ceria (CeO₂); PBE; cell parameter a: 5.465 angstrom [measured: a = 5.4 Å (fluorite, powder, X-ray diffraction)]
LiBaB9O15 [R-3c]; r2SCAN; cell parameter a: 11.022 angstrom; c-axis length: 17.059 angstrom [measured: a = 10.964, c = 17.033 Å (293 K, diffraction)]
rhombohedral Na₃Li(SO₄)₂·6H₂O [R3c]; SCAN; cell parameter a: 8.323 angstrom; c-axis length: 29.843 angstrom [measured: a = 8.44, c = 30.19 Å]
cubic H₂Lu; r2SCAN0; cell parameter a: 5.010 angstrom [measured: a = 5.033 Å (fluorite type)]